Simulation summary

GGA-PBE run on manganese monophosphide (MnP) (P213) finished: modulus of rigidity = 60 GPa, E = 162 GPa
r²SCAN run on LiSi (P4/mmm) finished: D_calc = 2.12 g/cm³, energy relative to competing phases = 65 meV per atom, E_coh = 3.26 eV atom⁻¹, DOS at the Fermi level = 0.24 per eV per atom; vs expt.: LiSi (I41/a): density = 1.852 g/cm³
r²SCAN run on ordered CsIn0.5Ga0.5H2 (P21/m) finished: high-frequency dielectric constant ε∞ (r2SCAN) = 5.83
GGA-PBE run on LuRbS2 (R-3m) finished: ΔEf = -1.82 eV atom⁻¹
HSE run on Mg2PoTe (Pbam) finished: calculated electronic band gap = 2.49 eV
GGA-PBE run on rhenium(IV) oxide (ReO2) (Fm-3m) finished: maximum magnetic moment on an individual atom = 0.56 μ_B, μ_0M_s = 0.40 T, magnitude of the spin polarisation of the Fermi-level density of states = 100 %, ferromagnetic stabilization energy relative to the lowest competing magnetic order = 18 meV per magnetic atom
GGA-PBEsol run on A15 AuV3 (Pm-3n) (remark: the magnetic order is undecided) finished: maximum magnetic moment on an individual atom = 0.15 μ_B, μ_0M_s = 0.13 T, magnitude of the spin polarisation of the Fermi-level density of states = 3 %, ferromagnetic stabilization energy relative to the lowest competing magnetic order = 1 meV per magnetic atom
r²SCAN run on SiBPO6 (C2) finished: calculated electronic band gap = 7.06 eV
GGA-PBE run on CrNa3O3N (Pmn21) finished: D_calc = 2.47 g/cm³, energy relative to competing phases = -29 meV per atom, E_coh = 4.26 eV atom⁻¹
r²SCAN+U run on NiMgF5 (C2/c) finished: D_calc = 3.67 g/cm³, energy relative to competing phases = 43 meV per atom
r²SCAN+rVV10 run on B4O5F2 (P1) finished: D_calc = 2.14 g/cm³, energy relative to competing phases = 25 meV per atom, E_coh = 6.41 eV atom⁻¹
HSE run on PbHg2I6 (C2/m) finished: calculated electronic band gap = 2.19 eV
r²SCAN+rVV10 run on NbTa8S (P4/nmm) finished: D_calc = 14.81 g/cm³, energy relative to competing phases = 1 meV per atom, E_coh = 7.90 eV atom⁻¹, DOS at the Fermi level = 0.98 per eV per atom
r²SCAN+rVV10 run on ClF5 (Cmc21) finished: calculated electronic band gap = 3.94 eV
r²SCAN run on NiCaLiF6 (C2/c) finished: theoretical specific energy as a cathode material for lithium batteries = 682 Wh/kg
r²SCAN run on ScCr2Si6 (C222) finished: D_calc = 4.43 g/cm³, energy relative to competing phases = 211 meV per atom, E_coh = 4.49 eV atom⁻¹, DOS at the Fermi level = 0.30 per eV per atom
r²SCAN run on Be2EuCaO4 (I-4) finished: D_calc = 5.33 g/cm³, energy relative to competing phases = 213 meV per atom, E_coh = 5.74 eV atom⁻¹
r²SCAN+U run on FeNbO4 (P2/c) finished: average volume per atom = 12.4 Å³ per atom; vs expt.: volume = 10.82 Å³/atom (diffraction)
r²SCAN run on Rb2SnB2O6 (R-3m) finished: calculated smallest direct gap = 3.15 eV
HSE run on MgRbI2Br (P4/mbm) finished: calculated smallest direct gap = 2.71 eV
PBEsol, on the structure from r²SCAN+rVV10, of the electrons alone run on Gd3NCl6 (P-1) finished: n_PBEsol = 2.032, birefringence Δn calculated with PBEsol = 0.103
r²SCAN run on Cr2CuSe3Cl (Ima2) finished: calculated smallest direct gap = 0.77 eV
GGA-PBE run on CoPrSi3 (I4mm) (remark: 4f moments left out) finished: magnetization M = 0.00 μB per atom
r²SCAN+rVV10 run on Bi4S3 (R3m) finished: average volume per atom = 31.0 Å³ per atom; vs expt.: Bi4S3 (R-3m): volume = 27.83 Å³/atom (diffraction)
r²SCAN run on IrFeMnO6 (P42nm) finished: magnetization M = 0.67 μB per atom
HSE run on GeAsSe (P2221) finished: calculated electronic band gap = 2.12 eV
r²SCAN+U run on VTa2FeO8 (P2) finished: maximum magnetic moment on an individual atom = 4.01 μ_B, μ_0M_s = 0.00 T, ferromagnetic stabilization energy relative to the lowest competing magnetic order = -14 meV per magnetic atom
r²SCAN run on ThInNSe2 (P21/m) finished: lowest direct bandgap of the r²SCAN bands used as model input = 0.91 eV
r²SCAN run on TlTeF5 (P1) finished: magnetization M = 0.00 μB per atom
r²SCAN run on lanthanum orthotantalate (LaTaO4) (C2/c) finished: D_calc = 7.69 g/cm³, energy relative to competing phases = -52 meV per atom, E_coh = 7.39 eV atom⁻¹
r²SCAN+rVV10 run on PtK4Te2 (R-3m) finished: average volume per atom = 38.2 Å³ per atom
r²SCAN run on AlMgF5 (Immm) finished: average volume per atom = 11.3 Å³ per atom